DFT results

At the r2SCAN level, Gd2FeOs3 (R-3m) shows an average volume per atom of 18 Å³/atom.

At the HSE06 level, NbDySrBaO6 (F-43m) shows a mass density of 6.48 g/cc and an energy relative to the most stable decomposition products of 38 meV atom⁻¹.

According to r2SCAN, chalcopyrite NaPN2 (I-42d) has an average volume per atom of 11 Å³/atom. Experiment gives NaPN2 (I-42d) a volume of 10.78 Å³/atom (diffraction).

At the r2SCAN level, Sr2BC3N3 (P21/m) shows a mass density of 3.00 g/cc and a cohesive energy per atom of 5.63 eV atom⁻¹.

At the r²SCAN linear response level, RuScNi2O6 (R3) (transition: Curie) shows a Curie-Weiss temperature from linear response of -454 K.

At the r²SCAN+rVV10 level, MnY2S4 (Cmc21) shows a calculated smallest direct band-gap energy E_g,dir of 1.34 eV.

According to r²SCAN+rVV10, Tl3GeTe3 (R-3) has a mass density of 7.64 g/cc, an energy relative to the most stable decomposition products of 22 meV atom⁻¹ and a cohesive energy per atom of 2.92 eV atom⁻¹. In the lab, Tl3GeTe3 (triclinic, P-1) shows a density of 7.68 g/cm³ (calculated from X-ray cell).

According to an independent-particle absorption spectrum (r²SCAN+rVV10, shifted to HSE06's gap), Li2ZnSiS4 (I-4) (gap: HSE06, wavelength: 1030, thickness: 500) has a calculated absorption onset relative to the band gap of 0.66 eV, a difference in optical absorption threshold between polarizations of 0.05 eV, an α(1030 nm) of 0.00 per μm, a photovoltaic efficiency limit for an absorber thickness of 500 nm of 0.0 %, a n(1030 nm) of 2.14 and a birefringence at a wavelength of 1030 nm of 0.015.

According to HSE06, LuHfSbO6 (P312) has a formation energy from the elements of -2.8 eV atom⁻¹.

According to r²SCAN+rVV10, Cs2Eu2OTe2 (I4/mmm) has an average volume per atom of 35 Å³/atom.

At the r2SCAN level, A15 Mo3Al (Pm-3n) shows a formation energy from the elements of -0.3 eV atom⁻¹.

According to an independent-particle absorption spectrum (PBE, shifted to HSE06's gap), Tm4Ba3O9 (R3) (gap: HSE06, wavelength: 589, thickness: 500) (remark: 4f levels left out) has a calculated absorption onset relative to the band gap of 0.11 eV, a difference in optical absorption threshold between polarizations of 0.23 eV, an α(589 nm) of 0.00 per μm, a photovoltaic efficiency limit for an absorber thickness of 500 nm of 0.0 %, a n(589 nm) of 2.01 and a birefringence at a wavelength of 589 nm of 0.029.

According to r²SCAN+U, W4Na3O13 (I4/mmm) has a formation energy from the elements of -2.2 eV atom⁻¹.

According to r2SCAN, Ni4FeLu (P-6m2) has a calculated band gap E_g of 0.0 eV.

At the r2SCAN level, YLaPS (I41md) shows a bulk modulus K of 86 GPa.

At the r2SCAN level, Ru3CaGe2 (P6/mmm) shows a mass density of 7.90 g/cc, an energy relative to the most stable decomposition products of 197 meV atom⁻¹, a cohesive energy per atom of 5.06 eV atom⁻¹ and a Fermi-level density of states of 0.77 per eV per atom.

At the PBE level, Cs2P3 (Fmmm) shows a mass density of 3.20 g/cc, an energy relative to the most stable decomposition products of -58 meV atom⁻¹ and a cohesive energy per atom of 2.88 eV atom⁻¹.

According to r2SCAN, CaSiF6 (R-3) has a magnetic moment per atom of 0.0 μ_B/atom.

According to r2SCAN, cubic BaFeO3 (Pm-3m) has a maximum local magnetic moment of 3.30 Bohr magnetons, a volume magnetization μ_0M of 0.76 T and a spin polarization ratio at the Fermi energy (absolute value) of 98 %. Experimentally, BaFeO3 (Pm-3m) has a saturation moment per atom of 0.7 μB (cubic perovskite, powder, in a saturating field, magnetisation).

At the r2SCAN level, MnSO4F (C2/c) shows a formation energy from the elements of -1.8 eV atom⁻¹.

At the HSE06 level, CrCs2F5 (P4/mmm) shows a maximum local magnetic moment of 2.41 Bohr magnetons, a volume magnetization μ_0M of 0.00 T and an energetic preference for ferromagnetism over the lowest-lying alternative ordering of -9 meV per magnetic atom.

At the r²SCAN linear response level, CsIrP2O8 (C2/m) shows a Curie-Weiss temperature from linear response of -252 K.

According to r2SCAN, full-Heusler TiFe2Ge (Fm-3m) has a shear elastic modulus of 149 GPa and an elastic modulus of 368 GPa.

At the r2SCAN level, CaPoO3 (P63) shows an average volume per atom of 19 Å³/atom.

At the HSE06+D3 level, FeCl2·2H2O (Immm) shows a maximum local magnetic moment of 3.40 Bohr magnetons, a volume magnetization μ_0M of 0.00 T and an energetic preference for ferromagnetism over the lowest-lying alternative ordering of -50 meV per magnetic atom. When FeH4(ClO)2 (C2/m) is measured, the saturation moment per atom is 0.4722 μB (in a saturating field, 4 K, static-field magnetization).

According to optB86b-vdW, MgK2SbI (P4/nmm) has an average volume per atom of 36 Å³/atom.

According to r2SCAN, FeCsP (P4/nmm) has a formation energy from the elements of -0.4 eV atom⁻¹.

According to HSE06, BiAgTe2 (P63mc) has a calculated smallest direct band-gap energy E_g,dir of 1.02 eV. In the lab, BiAgTe2 (rocksalt (B1), Fm-3m) shows a band gap of 0.3 eV.

According to PBE, Co9S8 (Fm-3m) has a formation energy from the elements of -0.5 eV atom⁻¹. Experimentally, it has a formation enthalpy of -820 kJ/mol.

According to r²SCAN+rVV10, Ag3SbTe3 (R3c) has an average volume per atom of 28 Å³/atom.

At the PBE level, BiBaNa (P-62m) shows an average volume per atom of 38 Å³/atom. In the lab, BiBaNa (P-62m) shows a volume of 36.16 Å³/atom (diffraction).

According to r²SCAN+rVV10, Li2ZnC2O6 (P-1) has a formation energy from the elements of -1.8 eV atom⁻¹.